Calculated properties

compound & symmetry & system & theory & remark & result & experiment \\
\hline
La2LuAlO6 & R-3 & - & r²SCAN+D3(BJ) & doubtful & direction-averaged hole mass mh (harmonic mean) 1.514 m0 & - \\
RbCrF6 & R-3 & (0001) in-plane biaxial strain of -3.6%, no out-of-plane cell relaxation & r2SCAN & - & maximum site-projected spin moment 0.907 Bohr magnetons; E(ε) − E(0) 7.284 meV per atom; mean in-plane stress (negative in compression) -2.526 GPa & - \\
NiSnF6 & R-3 & - & PBEsol+U & - & net magnetic moment μ 0.25 Bohr magnetons per atom & - \\
TaVMo2 & Cmmm & - & HSE06 & without LO-TO splitting & highest-frequency Γ mode without LO–TO splitting 265 cm^-1 & - \\
YAgSi & P6_3mc & at the lattice parameters of YAgGe & PBEsol & doubtful & electrical resistivity at 300 K 38.0 μΩ·cm & - \\
NaBO2 & I-42d & - & MACE-MPA-0 (machine-learned potential) & - & heat of formation -2.30 eV atom⁻¹ & NaBO2 (R-3c): formation enthalpy = -977 kJ/mol, or -2.531 eV/atom (298 K) \\
Mg4HgS5 & R3m & - & PET-MAD-S 1.6 (machine-learned potential) & - & heat of formation -1.38 eV atom⁻¹ & - \\
Nb2W3Al & R-3m & - & HSE06 & - & density of states within about 0.2 eV of the Fermi energy 0.440 states/eV per atom & - \\
KCuS & P6_3/mmc & - & r2SCAN & - & cell volume per atom 21.5 Å³ per atom & - \\
KRhTeSe & R3m & - & r2SCAN & - & max. Γ phonon freq. (computed cell) 214.5 cm^-1; energy of mixing ΔE_mix (reference states: KRhSe2 and KRhTe2, both in space group R-3m) 5.010 meV per atom & - \\
Kr & P63/mmc & at 3 GPa & HSE06+D3 & - & computed bandgap energy 8.94 eV & Kr (solid, Fm-3m) at ambient pressure: band gap = 11.61 eV \\
PbGe2 & Imm2 & at the lattice parameters of SnGe2 & r2SCAN & - & wavenumber of the lowest-lying optical phonon at the Brillouin zone centre (negative if imaginary) 31.84 cm^-1 & - \\
Au3Ag2In & P-6m2 & - & PBEsol & - & unit-cell parameter a 2.964 Å; lattice parameter c 13.97 Å; ρ_calc 14.39 g/cm³; average nearest-neighbour interatomic distance 2.871 Å & - \\
tetragonal scheelite bismuth vanadium tetraoxide & I4_1/a & -3% (110) biaxial strain & r²SCAN+rVV10 & - & cell volume per atom 12.2 Å³ per atom & unstrained BiVO4 (Pbcn): volume = 13.51 Å³/atom (diffraction) \\
LaPt2Ge2 & I4/mmm & at the lattice parameters of LaFe2Ge2 & PBEsol & - & wavenumber of the lowest-lying optical phonon at the Brillouin zone centre (negative if imaginary) 68.02 cm^-1 & - \\
TaTiRu3Co3 & P4mm & - & SevenNet-0 (machine-learned potential) & - & bulk elastic modulus 218 GPa & - \\
B2 NiMn & Pm-3m & +1.6% uniaxial strain along [110], other dimensions held & PET-OMat-S (machine-learned potential) & without LO-TO splitting & highest-frequency Γ mode without LO–TO splitting 242 cm^-1 & - \\
Si (elemental silicon) & P2_1/m & P = 2 GPa & r2SCAN & without LO-TO splitting & highest-frequency Γ mode without LO–TO splitting 567 cm^-1 & Si (Fd-3m) at ambient pressure: highest zone-centre phonon = 520 cm⁻¹ (Raman scattering) \\
LiTi2C & R3m & - & rev-vdW-DF2 & - & cell volume per atom 15.1 Å³ per atom & - \\
Cs2KTlF4 & Cm & - & r²SCAN+D3(BJ)-ATM & - & cell volume per atom 24.2 Å³ per atom & - \\
Sr2ScNbO6 & R-3 & - & HSE06 & - & cell volume per atom 13.0 Å³ per atom & - \\
Lu2PbBr2 & R-3m & - & rVV10 & - & bulk elastic modulus 27 GPa & - \\
α-quartz silicon(IV) oxide & P3_221 & - & HSE06 & - & computed min. direct gap 7.969 eV & SiO2 (P42/mnm): optical gap = 8.75 eV (single crystal, 290 K, optical absorption threshold) \\
Mg4Pt3AuGa2 & C2 & +1% (001) biaxial strain & PBEsol & - & wavenumber of the lowest-lying optical phonon at the Brillouin zone centre (negative if imaginary) 49.11 cm^-1 & - \\